First-principles data

When rhombohedral Ga₂S₃ (gallium sesquisulfide) in R-3m is calculated with optB86b-vdW, the volume is 19.0 Å³/atom. When Ga2S3 (Cc) is measured, the volume is 21.34 Å³/atom (294 K, diffraction). We ran DFT (r2SCAN) on trigonal BiIr₃S₆ (bismuth iridium sulfide) in P-31c and found that its volume is 21.4 Å³/atom. When orthorhombic CaB₆O₄N₄ in Pbcn is calculated with hybrid DFT (HSE06), the volume is 10.1 Å³/atom. When tetragonal MnCoRhSi (manganese cobalt rhodium silicide) in P4/nmm is calculated with DFT (r2SCAN), the formation energy is -0.62 eV atom⁻¹. We ran DFT (r2SCAN) on tetragonal YAg₃OCl₄ in P4/nmm and found that its volume is 20.4 Å³/atom. When trigonal Cs₃NdSb₂O₆ in P-3m1 is calculated with a thermal average over PBEsol's bands (fitted to HSE06's), the electron conductivity effective mass (HSE06) is 1.585 mₑ. When triclinic BiRe₄S₈Br₂ in P-1 is calculated with hybrid DFT (HSE06), the calculated smallest direct gap is 1.89 eV. When the (530) surface plane of monoclinic Sc-Zr-Au compound Sc₄ZrAu₅ in C2/m is calculated with DFT (r2SCAN), the surface energy γ is 1.36 J/m². When the (100) surface plane of monoclinic InAlO₃ (indium aluminum oxide) in C2/m is calculated with DFT (r2SCAN), the ionization potential is 6.90 eV. When NaCuO in I4/mmm (temperature: 300, mass of: Na, mass: 39.1) is calculated with Boltzmann equation in r²SCAN+U, with Na's mass set to 39.1, the interband tunnelling share of the lattice thermal conductivity at room temperature (Boltzmann equation, r²SCAN+U, modified mass for one element) is 5.00 %, the four-phonon scattering fraction for heat-carrying phonons at room temperature (BTE, r2SCAN+U, one element's mass changed) is 10.0 %, the phonon mean free path at 50% cumulative lattice thermal conductivity at room temperature (BTE, r2SCAN+U, one element's mass changed) is 20.7 nm, the a-axis phonon thermal conductivity κ_ph at room temperature (Boltzmann transport, r2SCAN with Hubbard U, one element's mass artificially changed) is 4.67 W/(m K), the b-axis lattice thermal conductivity κ_l at room temperature from Boltzmann transport theory in r2SCAN+U, with one element assigned a different mass is 4.67 W/(m K) and the c-axis lattice thermal conductivity at room temperature from the Boltzmann transport equation in r2SCAN+U with the atomic mass of one element modified is 4.27 W/(m K). When rhombohedral La₂Ti₄O₁₁ (lanthanum titanium oxide) in R3c is calculated with DFT (r2SCAN), the formation energy is -3.46 eV atom⁻¹. We ran G0W0@r²SCAN on orthorhombic Y-Sc compound YSc₃ in Cmcm (start: r²SCAN) and found that its G0W0 electron lifetime at 2 eV is 3.1 fs, its G0W0 electron inelastic mean free path at 2 eV is 0.3 nm, its hot-hole lifetime at 2 eV (G0W0) is 1.6 fs, its inelastic scattering length of holes at 2 eV in the G0W0 approximation is 0.7 nm and its G0W0 electron inelastic mean free path at 5 eV is 0.2 nm. We ran DFT (r2SCAN) on W4FeB4 in Amm2 and found that its bulk modulus K is 342 GPa. We ran DFT (r2SCAN) on the (12-32) surface plane of rhombohedral Au₃SbS₃ in R3c and found that its surface energy γ is 0.38 J/m². We ran hybrid DFT (HSE06) on MgPtO3 in C2/m and found that its calculated smallest direct gap is 3.56 eV. When rhombohedral VW₆O₁₂ (vanadium tungsten oxide) in R3 is calculated with DFT (r2SCAN), the shear modulus of elasticity is 71 GPa and the tensile modulus is 181 GPa.